Cl2Li5P (space group P2/m, monoclinic) was studied in HSE06@PBE, where its theoretical widest DOS gap near the Fermi level E_F equals 2.390 eV and its theoretical highest occupied to lowest unoccupied eigenvalue gap equals 2.390 eV.
As replacing Te (As_Te) (next to 2 Cd and 2 Zn) in Cd2Te3Zn (space group Imm2, orthorhombic) (16.7% As-doped) was studied in PBE, where its theoretical widest DOS gap near the Fermi level E_F equals 0.813 eV and its theoretical highest occupied to lowest unoccupied eigenvalue gap equals 0.000 eV.
Within PBEsol, As replacing S (As_S) (next to 4 Cd) in Cd5HgS5Se (space group P31m, trigonal) (20% As-doped) is found to have a theoretical widest DOS gap near the Fermi level E_F of 0.311 eV and a theoretical highest occupied to lowest unoccupied eigenvalue gap of 0.000 eV.
In experiments on Ga0.5In0.5As (alloy, F-43m), the band gap is 0.81 eV. CuPt-type As2GaIn was studied in mBJ, where its theoretical widest DOS gap near the Fermi level E_F equals 0.611 eV and its theoretical highest occupied to lowest unoccupied eigenvalue gap equals 0.611 eV.
AgNa3O2 (space group Ibam, orthorhombic) was studied in PBEsol, where its theoretical widest DOS gap near the Fermi level E_F equals 1.161 eV and its theoretical highest occupied to lowest unoccupied eigenvalue gap equals 1.161 eV.
Within HSE06@PBE, the neutral N self-interstitial (N_i) in Li16N8Nb2O (space group R-3, rhombohedral) (27-atom host supercell) (remark: doubtful) is found to have a theoretical widest DOS gap near the Fermi level E_F of 1.945 eV.
As measured, ISSb (Pnma) has a band gap of 1.88 eV. Within HSE06@PBE, paraelectric ISSb is found to have a theoretical widest DOS gap near the Fermi level E_F of 2.305 eV and a theoretical highest occupied to lowest unoccupied eigenvalue gap of 2.305 eV.
Te replacing As (Te_As) in a sheet of AsBrW (biaxially strained in plane by +2%, doped at 1 in 12) was studied in vdW-DF-cx, where its theoretical widest DOS gap near the Fermi level E_F equals 0.682 eV and its theoretical highest occupied to lowest unoccupied eigenvalue gap equals 0.000 eV.
Within r2SCAN, Te replacing As (Te_As) (site 3 of 5) in As5Ga4In3P2 (space group R3m, rhombohedral) (6.67% Te-doped) is found to have a theoretical widest DOS gap near the Fermi level E_F of 0.342 eV and a theoretical highest occupied to lowest unoccupied eigenvalue gap of 0.000 eV.
Within PBEsol, a neutral vacancy on the O sublattice (V_O) (site 1 of 2) in GeO4Si (space group C2221, orthorhombic) (24-atom host supercell) is found to have a theoretical widest DOS gap near the Fermi level E_F of 4.280 eV and a theoretical highest occupied to lowest unoccupied eigenvalue gap of 4.280 eV.
Within HSE06@PBE, Zn4SeS3 (space group P-43m) is found to have a theoretical widest DOS gap near the Fermi level E_F of 3.028 eV and a theoretical highest occupied to lowest unoccupied eigenvalue gap of 3.028 eV.
Within HSE03, a neutral vacancy on the S sublattice (V_S) (next to 3 Hf) in HfS4Zr (space group P-3m1, trigonal) (biaxially strained by +1.5% in the (0001) plane, cell of 24 atoms) (remark: doubtful: the moment doesn't fit the electron count, so bands are partly filled on this k-mesh) is found to have a theoretical widest DOS gap near the Fermi level E_F of 0.800 eV, a theoretical highest occupied to lowest unoccupied eigenvalue gap of 0.000 eV, a net magnetic moment of the simulation cell (spin only) of 1.5 μ_B and a largest on-site spin moment of 0.171 μ_B.
Experiment gives undoped HfO3Pb (perovskite, Pbam) a band gap of 3.4 eV (optical measurement). A neutral vacancy on the Pb sublattice (V_Pb) (8-fold site) in HfO3Pb (space group Pbam, orthorhombic) (40-atom host supercell) was studied in r2SCAN (remark: doubtful: the moment doesn't fit the electron count, so bands are partly filled on this k-mesh), where its theoretical widest DOS gap near the Fermi level E_F equals 3.386 eV and its theoretical highest occupied to lowest unoccupied eigenvalue gap equals 0.000 eV.
Within LDA, Si replacing Bi (Si_Bi) in BiBr6Sb (space group R3, rhombohedral) (1 out of 4) is found to have a theoretical widest DOS gap near the Fermi level E_F of 1.089 eV and a theoretical highest occupied to lowest unoccupied eigenvalue gap of 0.286 eV.
LiCH3S3 (space group Pna21, orthorhombic) was studied in HSE03, where its theoretical widest DOS gap near the Fermi level E_F equals 3.300 eV and its theoretical highest occupied to lowest unoccupied eigenvalue gap equals 3.300 eV.
Within vdW-DF-C09, Cl8MgZn3 (space group P1, triclinic) is found to have a theoretical widest DOS gap near the Fermi level E_F of 4.188 eV and a theoretical highest occupied to lowest unoccupied eigenvalue gap of 4.188 eV.
A 2D slab of ClScTe (biaxial strain ε_∥ = +1%) was studied in PBE, where its theoretical widest DOS gap near the Fermi level E_F equals 0.983 eV and its theoretical highest occupied to lowest unoccupied eigenvalue gap equals 0.983 eV.
Within PBEsol, Mg6S4SeTe (space group P3m1, trigonal) is found to have a theoretical widest DOS gap near the Fermi level E_F of 1.160 eV and a theoretical highest occupied to lowest unoccupied eigenvalue gap of 1.160 eV.
In the lab, undoped NY (Fm-3m) shows a band gap of 1.5 eV. O replacing N (O_N) in NY (space group P63/mmc, hexagonal) (1 out of 24) was studied in AM05, where its theoretical widest DOS gap near the Fermi level E_F equals 0.712 eV and its theoretical highest occupied to lowest unoccupied eigenvalue gap equals 0.000 eV.
Neutral O in an interstitial position (O_i) in GeSi7 (space group R3m, rhombohedral) (32-atom host supercell) was studied in r2SCAN, where its theoretical widest DOS gap near the Fermi level E_F equals 0.725 eV and its theoretical highest occupied to lowest unoccupied eigenvalue gap equals 0.725 eV.
In the lab, undoped AsGa (cubic, F-43m) shows a band gap of 1.42 eV (direct). Within PBEsol, Be replacing Ga (Be_Ga) in zinc-blende AsGa (1 out of 27) is found to have a theoretical widest DOS gap near the Fermi level E_F of 0.259 eV and a theoretical highest occupied to lowest unoccupied eigenvalue gap of 0.000 eV.
Experiment gives undoped AgIO3 (Pca21) a band gap of 3.4 eV (approximate value). Within HSE06, W substituting for I in AgIO3 (space group P63) (16.7% W) is found to have a theoretical widest DOS gap near the Fermi level E_F of 3.019 eV, a theoretical highest occupied to lowest unoccupied eigenvalue gap of 0.000 eV, a net magnetic moment of the simulation cell (spin only) of 0.974 μ_B and a largest on-site spin moment of 0.068 μ_B.
Within mBJ, Cd substituting for Bi in K3BiO3 (space group P213) (1 in 4) is found to have a theoretical widest DOS gap near the Fermi level E_F of 3.528 eV and a theoretical highest occupied to lowest unoccupied eigenvalue gap of 0.000 eV.
In experiments on undoped CaRbF3 (perovskite, Pm-3m), the band gap is 10.8 eV (impurity luminescence excitation spectrum). Within HSE06@PBE, K replacing Rb in cubic CaRbF3 (1 in 7) is found to have a theoretical widest DOS gap near the Fermi level E_F of 8.667 eV and a theoretical highest occupied to lowest unoccupied eigenvalue gap of 8.667 eV.
Cd6S7Zn (space group P1, triclinic) was studied in PBE+D3(BJ), where its theoretical widest DOS gap near the Fermi level E_F equals 1.204 eV and its theoretical highest occupied to lowest unoccupied eigenvalue gap equals 1.204 eV.
Within WC, a neutral Cu interstitial in Ba2Ta2O7 (space group Imma) (44-atom cell) is found to have a theoretical widest DOS gap near the Fermi level E_F of 1.585 eV and a theoretical highest occupied to lowest unoccupied eigenvalue gap of 0.000 eV.
Within PBEsol, a neutral vacancy on the O sublattice (V_O) (site 2 of 2) in MgC4H4O4 (space group C2, monoclinic) (26-atom host supercell) is found to have a theoretical widest DOS gap near the Fermi level E_F of 2.528 eV and a theoretical highest occupied to lowest unoccupied eigenvalue gap of 2.528 eV.
Experiment gives undoped HgBrI (alloy, Cmc21) a band gap of 2.7 eV (approximate absorption edge from UV-vis diffuse reflectance). Ag substituting for Hg (next to 4 Br) in HgBrI (space group P-4m2) (1 in 8) was studied in PBEsol+D3(BJ), where its theoretical widest DOS gap near the Fermi level E_F equals 1.054 eV and its theoretical highest occupied to lowest unoccupied eigenvalue gap equals 0.000 eV.
N replacing O (N_O) (site 1 of 4) in Ca2MoO8W (space group C2, monoclinic) (12.5% N-doped) was studied in PBEsol, where its theoretical widest DOS gap near the Fermi level E_F equals 2.196 eV and its theoretical highest occupied to lowest unoccupied eigenvalue gap equals 0.486 eV.
A neutral vacancy on the Te sublattice (V_Te) in Se3TeW2 (space group P3m1, trigonal) (24-atom host supercell) was studied in LDA, where its theoretical widest DOS gap near the Fermi level E_F equals 0.500 eV and its theoretical highest occupied to lowest unoccupied eigenvalue gap equals 0.500 eV.
A neutral vacancy on the Sn sublattice (V_Sn) (site 2 of 3) in C2SiSn (space group P3m1, trigonal) (36-atom host supercell) was studied in HSE06 (remark: doubtful: the moment doesn't fit the electron count, so bands are partly filled on this k-mesh), where its theoretical widest DOS gap near the Fermi level E_F equals 0.614 eV, its theoretical highest occupied to lowest unoccupied eigenvalue gap equals 0.000 eV, its net magnetic moment of the simulation cell (spin only) equals 1.127 μ_B and its largest on-site spin moment equals 0.392 μ_B.
Al2AsIn3Sb4 (space group Cm, monoclinic) was studied in r2SCAN0, where its theoretical widest DOS gap near the Fermi level E_F equals 1.770 eV and its theoretical highest occupied to lowest unoccupied eigenvalue gap equals 1.770 eV.